Calculated properties

Rh₈Co (space group #139)
functional: HSE06
remark: not the ground state
magnetization M: 0.72 μ_B/atom

scheelite-type YVO4 (space group I41/a)
functional: HSEsol
calculated max. energy gap near E_F: 4.493 eV
calculated gap between the highest occupied and lowest unoccupied levels: 4.493 eV
measured: YVO4 (I41/amd): band gap = 3.7 eV (host lattice of activated phosphor)

Sc₂PdGa₃ (10-10) (space group #194), 13.7 Å thick
functional: PBEsol
density of states within about 0.2 eV of the Fermi energy: 0.844 states/eV per atom

Ti₁₀ZnSb₅ (space group #5), V_{Ti}[0] (15-fold site), 32-atom supercell, referenced to the pure elements
functional: PBEsol
energy of formation: 1.79 eV

Rb2CdSnTe4 (space group I-42m)
functional: HISS
electron effective mass m*: 0.36 m_e

WO₂Cl₂ (space group #9), two-dimensional structure, 1-layer
functional: HSE12s
calculated direct band gap: 3.416 eV
measured: bulk WO2Cl2 (Cc): band gap = 2.8 eV (UV-vis diffuse reflectance)

MgFePO5 (space group P1), neutral Fe vacancy, 32-atom cell, from the pure elements
functional: r2SCAN
remark: doubtful
energy of formation: 5.57 eV

Ge₂Si (space group #20), V_{Ge}[0] (site 1 of 3), 24-atom host supercell, Ge-rich regime
functional: PET-MAD-S 1.6 (machine-learned potential)
energy of formation: 2.22 eV

BeCu2GeSe4 (space group I-42m), P substituting for Se, 1 in 16
functional: r2SCAN
a: 5.350 Å
c lattice constant: 11.24 Å
⟨d⟩ from the doped site to its 4 NNs: 2.220 Å
volumetric strain based on volume per atom: -0.967 %

YNi₂Zn₄, thin (100)-oriented layer, approximately 10 Å thick, indexed in the ordered unit cell, with Ag on the outermost Zn sites
functional: PBEsol
electron work function: 4.24 eV

BaYP2O8 (space group P-3m1), S substituting for P, 1 in 6
functional: MS0
remark: doubtful: it includes the strain energy of another functional's geometry
substitutional energy: 1.10 eV

ZrIBr₂ (space group #38), Te_{I}, 1 of 8 replaced
functional: r2SCAN+D3(BJ)
a: 6.339 Å
b: 12.46 Å
c lattice constant: 6.903 Å
⟨d⟩ from the doped site to its 2 NNs: 2.776 Å
volumetric strain based on volume per atom: -1.032 %

ordered PbCdSn₂Te₃.₅S₀.₅ (space group #8)
functional: PET-OMat-S (machine-learned potential)
formation energy per atom: -0.33 eV/atom

Ni₅GeAs (space group #123), V_{Ni}[0] (10-fold site), 28-atom supercell, referenced to the pure elements
functional: MACE-MPA-0 (machine-learned potential)
energy of formation: 0.64 eV

ZnCd₅Se₃TeS₂ (space group #6)
functional: LDA
remark: doubtful: it includes the strain energy of another functional's geometry
formation energy per atom: -0.55 eV/atom

Au₃Ag₂Sn₂ (110) (space group #12), 7.6 Å thick
functional: PBEsol
remark: doubtful: the cells may differ in a second way, such as a distortion that only some of them made, so their differences needn't come from the stated change
γ_surf: 0.65 J/m²